Computed values

sphalerite (zinc(II) sulfide)
functional: PET-MAD-S 1.6 (machine-learned potential)
energy of formation: -1.03 eV per atom
lab value: formation enthalpy = -202.9 kJ/mol (sphalerite, 298 K)

Li2TiMoO6 (space group R3)
functional: DFT-PBEsol
energy of formation: -2.47 eV per atom

ordered YScHf0.5Zr0.5O5 (space group Cm)
functional: SevenNet-0 (machine-learned potential)
energy of formation: -3.54 eV per atom

InGaO3 (space group R-3)
functional: PBE+D3
remark: doubtful: it includes the strain energy of another functional's geometry
energy of formation: -1.74 eV per atom

silver indium ditelluride (space group R3m)
functional: r2SCAN+D3(BJ)
remark: doubtful: it includes the strain energy of another functional's geometry
energy of formation: -0.27 eV per atom
lab value: AgInTe2 (I-42d): formation enthalpy = -115 kJ/mol (at 298 K, by electromotive force measurements)

ScSbTe3 (space group P2/m)
functional: r2SCAN+rVV10
remark: doubtful: it includes the strain energy of another functional's geometry
energy of formation: -0.76 eV per atom

In4Ga4As7P (space group Pm)
functional: revTPSS
remark: doubtful: it includes the strain energy of another functional's geometry
energy of formation: -0.22 eV per atom

MoAs (space group P63/mmc)
functional: DFT (LDA)
remark: doubtful: it includes the strain energy of another functional's geometry
energy of formation: -0.27 eV per atom

NbWSe3S (space group Cm)
functional: PET-MAD-S 1.6 (machine-learned potential)
remark: doubtful: it includes the strain energy of another functional's geometry
energy of formation: -0.86 eV per atom

Nb4As3P (space group C2)
functional: DFT-PBEsol
energy of formation: -0.83 eV per atom

GaAlAsP (space group Pmc21)
functional: r2SCAN+D3(BJ)
remark: doubtful: it includes the strain energy of another functional's geometry
energy of formation: -0.56 eV per atom

PdCuSi2Ge2 (space group R3m)
functional: optB86b-vdW
remark: doubtful: it includes the strain energy of another functional's geometry
energy of formation: 0.00 eV per atom

MgZnF4 (space group P-421m)
functional: DFT-PBEsol
energy of formation: -3.03 eV per atom

CsK2ScV2O8 (space group P-3m1)
functional: DFT-PBE
energy of formation: -2.60 eV per atom

ordered GeSe0.5Te0.5 (space group Pmc2_1)
functional: r2SCAN+rVV10
energy of formation: -0.09 eV per atom

MnCu2 (space group P-3m1)
functional: DFT-PBE
energy of formation: 0.22 eV per atom

willemite-II Si3N4 (space group I-43d)
functional: WC
remark: doubtful: it includes the strain energy of another functional's geometry
energy of formation: -1.08 eV per atom
lab value: Si3N4 (P63): formation enthalpy = -828 kJ/mol (powder, 298.15 K, fluorine combustion calorimetry)

Ca3MgF8 (space group Pm-3m)
functional: DFT-PBE
energy of formation: -3.74 eV per atom

ordered Al0.25In0.75Sb (space group Pm-3m)
functional: RPBE
remark: doubtful: it includes the strain energy of another functional's geometry
energy of formation: 0.10 eV per atom

NbWMo2O8 (space group P1)
functional: DFT (LDA)
energy of formation: -2.46 eV per atom

ordered Sc0.25In0.25Ga0.5BN2 (space group C2)
functional: DFT-PBE
remark: doubtful: it includes the strain energy of another functional's geometry
energy of formation: -0.57 eV per atom

VCoSi (space group Pnma)
functional: DFT-PBE
energy of formation: -0.60 eV per atom

Ge3N4 (space group P31c)
functional: SevenNet-l3i5 (machine-learned potential)
energy of formation: -0.09 eV per atom
lab value: Ge3N4 (phase not stated): formation enthalpy = -68.2 kJ/mol (298 K)

ordered MoS1.25Se0.25Te0.5 (space group Cm)
functional: MACE-MPA-0+D3(BJ) (machine-learned potential)
energy of formation: -0.74 eV per atom

Cs2Pb2Cl3Br3 (space group Amm2)
functional: DFT-PBE
energy of formation: -1.50 eV per atom

TaMoS4 (space group Pmmn), 2D sheet, 1L nanosheet
functional: PET-OMat-S (machine-learned potential)
remark: doubtful: it includes the strain energy of another functional's geometry
energy of formation: -0.97 eV per atom

YScIn2N4 (space group Cm)
functional: DFT-PBEsol
remark: doubtful: it includes the strain energy of another functional's geometry
energy of formation: -0.87 eV per atom

Ga2Se2S (space group P1)
functional: DFT-PBE
energy of formation: -0.61 eV per atom

AgAu3In4N4I4 (space group C2)
functional: PBE+D3(BJ)
energy of formation: 0.09 eV per atom

Li3In (space group Fm-3m)
functional: WC
remark: doubtful: it includes the strain energy of another functional's geometry
energy of formation: -0.26 eV per atom

ordered ScAl0.5Ga1.5 (space group R-3m)
functional: DFT-r2SCAN
energy of formation: -0.58 eV per atom

YAl5N6 (space group C2/m)
functional: DFT-r2SCAN
energy of formation: -1.40 eV per atom